GaIn2PAs2 (#44) | PET-OMAD-S (machine-learned potential) (remark: without LO-TO splitting) | highest optical phonon frequency at Γ: 317 1/cm
Sn2ZrS4Se2 (#156) | HSE06+D3(BJ) | computed minimum direct band gap: 1.860 eV
InHf2N (#160) | DFT-PBEsol | bulk modulus: 155 GPa
rock-salt CsBr (Fm-3m) | DFT (r2SCAN) | density: 3.607 g/cm3 | average nearest-neighbor distance ⟨d_NN⟩: 3.659 Å | lattice parameter a: 7.318 Å | d_min(Cs–any atom): 3.659 Å [lab value: a = 7.23 Å (β, rock-salt); CsBr (cubic, Pm-3m): density 4400 kg/m³, or 4.4 g/cm³ (298 K)]
copper indium ditelluride (#160) | MACE-MPA-0 (machine-learned potential) | formation enthalpy: -0.26 eV/atom [lab value: CuInTe2 (I-42d): formation enthalpy -107.1 kJ/mol, or -0.2775 eV/atom]
SrMgO2 (P4/mmm) | AM05 | hole effective mass (harmonic mean over directions): 1.043 m₀
RuY2Si (#38) | PBEsol+DMFT | largest local d moment surviving at long times in the paramagnet: 0.000 μB | largest instantaneous d-shell moment m_inst: 1.460 μB | ratio of the quasiparticle effective mass to the band mass: 1.045
Ti3Mg2 (R-3m) | EAM (force field) (remark: without LO-TO splitting) | highest optical phonon frequency at Γ: 319 1/cm
YZrGe (P4/nmm) | PET-OMAD-S (machine-learned potential) | Hill-averaged shear modulus G_H: 40.79 GPa | modulus of elasticity (Hill average): 104.5 GPa | C11: 110.3 GPa | C12: 78.87 GPa | C13: 45.27 GPa | C33: 158.3 GPa
LiCsGeF6 (#149) | DFT-PBEsol (remark: doubtful) | hole effective mass (harmonic mean over directions): 3.536 m₀
NaRbTeCl6 (#149) | DFT (LDA) | formation enthalpy: -1.35 eV/atom
CaF2-type Ga2Pt, [001] axis strained uniaxially by +2% | DFT (r2SCAN) | softest optical mode frequency at q = 0 (negative if unstable): 160.5 1/cm | ρ_ph(300 K) in the ab plane: 11.47 μΩ cm | phonon-limited resistivity along the c axis at 300 K: 10.44 μΩ cm | e-ph coupling constant: 0.704 | electronic mean free path ℓ at 300 K: 7.863 nm [lab value: unstrained Ga2Pt (Fm-3m): resistivity 19.05 μΩ cm (single crystal, 293 K, four-probe)]
ordered Mg0.8Zn0.2O (#166), (0001)-plane biaxial strain: -0.8% | rigid-ion Morse (force field) | volume per atom: 9.3 Å³ per atom
HgSn3Pb2Se6 (#8) | rVV10 (remark: doubtful: it includes the strain energy of another functional's geometry) | formation enthalpy: -0.42 eV/atom
Be2SrPAs (#107) | DFT (r2SCAN) | computed minimum direct band gap: 1.060 eV
indium(II) oxide (#139), (001)-plane biaxial strain: +2% | TASK | computed VBM–CBM gap: 1.51 eV